Na2SrSn4 (C2/c): theory against experiment

Volume. Calculations give 30.87 Å³/atom with GGA-PBE and 30.29 Å³/atom with r²SCAN. In the lab it is 30.15 Å³/atom (293 K, diffraction).